Computed values

Cd1 Fe2 O4 (I4<sub>1</sub>/amd) (biaxial ε<sub>∥</sub> = +2%, (001) plane) was studied in DFT (PBE), where its magnetic moment per atom equals 0.0 μB per atom. Al2 Ga1 P3 (Cmc2<sub>1</sub>) (ordering with Cmc21 symmetry, 33% of pairs unlike) was studied in HSE06@PBE, where its theoretical E<sub>g</sub> equals 2.5 eV. Bi2 O2 Se1 (I4/mmm) (at 4.5 GPa) was studied in MACE-MPA-0 (machine-learned potential), where its cell volume per atom equals 18 Å³/atom. Measurements on Bi2 O2 Se1 (I4/mmm) at ambient pressure find a volume of 18.49 Å³/atom (diffraction). LaLuTaNbO8 (P2) (-1% biaxial strain in the (010) plane) was studied in DFT (r2SCAN), where its maximum first-shell Nb–neighbour separation r<sub>max</sub> equals 1.958 Å and its relative change in the (010) interplanar spacing equals 1.042 %. Within DFT (PBEsol), fluorite-type Al2Cu (Fm-3m) (at 5 GPa) (remark: without LO-TO splitting) is found to have a highest Γ-point phonon frequency of 312 cm^-1. Within DFT (LDA), a 2D sheet of Hf1 Mo1 Nb2 S4 Se4 is found to have a theoretical direct gap E<sub>g</sub>,dir of 0.190 eV. ordered GaP<sub>0.5</sub>As<sub>0.5</sub> (P3m1) was studied in PET-OMAD-S+D3(BJ) (machine-learned potential), where its cell volume per atom equals 21 Å³/atom. Within GFN1-xTB (tight binding), Co2 Ni1 Si6 (P-3m1) (at 8 GPa) is found to have a cell volume per atom of 13 Å³/atom. Hf2 Nb1 O9 Sr3 (P-3m1) was studied in SevenNet-0 (machine-learned potential), where its lowest optical-branch frequency at the BZ center (negative for an imaginary mode) equals -82.17 cm^-1. Co2 Ni1 Ru1 Si8 (P2/m) (biaxial ε<sub>∥</sub> = -2.4%, (100) plane) was studied in DFT (r2SCAN), where its theoretical E<sub>g</sub> equals 0.0 eV. Within PET-OMat-S (machine-learned potential), ordered Ge<sub>0.2</sub>Si<sub>0.8</sub> (R-3m) (applied [11-20]–[1-100] shear of +1.8%) is found to have a strain energy per atom of 1.330 meV atom⁻¹ and a shearing stress (τ) of 1.117 GPa. Within DFT (PBE), Ni1 Re2 Sn1 (Ama2) is found to have an electronic DOS g(E<sub>F</sub>) of 0.709 states/eV per atom. Within DFT (r2SCAN), Ta2IrCo5 (Amm2) (remark: doubtful: it includes the strain energy of another functional's geometry) is found to have a formation enthalpy of -0.2 eV/atom. Al1 Ga1 O3 (R-3) was studied in MACE-MPA-0 (machine-learned potential), where its formation enthalpy equals -2.6 eV/atom. Within DFT (PBE), Al2 Ce1 O6 Pb1 (R32) (under biaxial strain of -3.6% in the (0001) plane, other dimensions fixed) is found to have a strain energy per atom of 44.92 meV atom⁻¹ and an average of the two in-plane principal stresses (tension taken as positive) of -18.88 GPa. A-La<sub>2</sub>O<sub>3</sub> (biaxial ε<sub>∥</sub> = +1.5%, (0001) plane) was studied in DFT (r2SCAN), where its total (electronic + ionic) dielectric constant equals 28. As measured, unstrained La2O3 (P-3m1) has a static permittivity of 30 (approximate value).